First-principles data

Crystal & Symmetry & Case & expt. & Functional & Remark & Result \\
\hline
AuPdZn$_2$ & Fm$\bar{3}$m & (110) facet, 8.8 Å thick film & - & GGA-PBE & doubtful & D(E) averaged from about 0.2 eV below to about 0.2 eV above E$_F$ 0.382 states/eV per atom \\
PbSnSe$_2$ & R$\bar{3}$m & indium-for-lead substitution (In$_\text{Pb}$), 1 of 7 replaced & - & GGA-PBE & doubtful & ΔE$_{sub}$ 0.51 eV \\
PbSnSeTe & R3m & (11$\bar{2}$0) facet, 8.9 Å thick film & - & DFT-LDA & - & ionization potential 4.79 eV \\
GeSi$_5$N$_8$ & I$\bar{4}$ & oxygen-for-nitrogen substitution (O$_\text{N}$) (next to 1 Ge and 2 Si), 1 of 16 replaced & - & GGA-PBE & - & net spin magnetization integrated over the cell 1 μB; largest atomic spin magnetic moment 0.138 μB \\
HfZrTi$_2$O$_8$ & Cmm2 & phosphorus-for-oxygen substitution (P$_\text{O}$) (site 2 of 4), doped with 12.5% phosphorus & - & PBE0 & doubtful & computed max. energy gap near E$_F$ 1.761 eV \\
BN & P$\bar{6}$m2 & atomically thin sheet, 2 ML & BN (cubic, F-43m): electron affinity = -0.3 eV & GGA-PBE & doubtful & conduction band minimum below the vacuum level 1.40 eV \\
MnFe$_2$ & P$\bar{3}$m1 & - & - & GGA-PBE & - & D(E) averaged from about 0.2 eV below to about 0.2 eV above E$_F$ 1.200 states/eV per atom; Fermi-surface average of v$_F$ 2.800 10⁵ m/s; spin polarization P close to the Fermi level 51.96 %; largest atomic spin magnetic moment 2.099 μB \\
CoCuAl & I4mm & (110) facet, 4.0 Å thick film & - & GGA-PBEsol & - & ⟨d$_{NN}$⟩ 2.368 angstrom; separation of the film's two opposite outermost atomic planes 2.542 angstrom; closest atom–atom distance 2.356 angstrom \\
rhombohedral ordered Cd$_{0.75}$Hg$_{0.25}$Se$_{0.125}$S$_{0.125}$Te$_{0.75}$ & R3m & - & - & Stillinger-Weber (force field) & - & Hill shear modulus 20.70 GPa; Young's modulus (Voigt–Reuss–Hill average) 53.97 GPa; elastic stiffness constant C$_{11}$ 75.40 GPa; elastic stiffness constant C$_{12}$ 31.57 GPa; elastic stiffness constant C$_{13}$ 29.75 GPa; elastic stiffness constant C$_{33}$ 78.98 GPa \\
half-Heusler ScPdSb & F$\bar{4}$3m & neutral copper at an interstitial site (Cu$_\text{i}$), relative to the pure elements, supercell of 24 atoms & - & GGA-PBE & doubtful: it includes the strain energy of another functional's geometry & defect formation energy 1.23 eV \\
KNi$_2$S$_2$ & I4/mmm & (101) facet, 7.3 Å thick film & - & PET-OMat-S (machine-learned potential) & - & surface energy 0.23 J/m2 \\
ThOS & P4/nmm & (100) surface, 9.8 Å film & ThOS (P4/nmm): optical gap = 2.22 eV (at an unstated temperature, by optical absorption, on a single crystal) & HSE & - & computed direct band gap 2.919 eV \\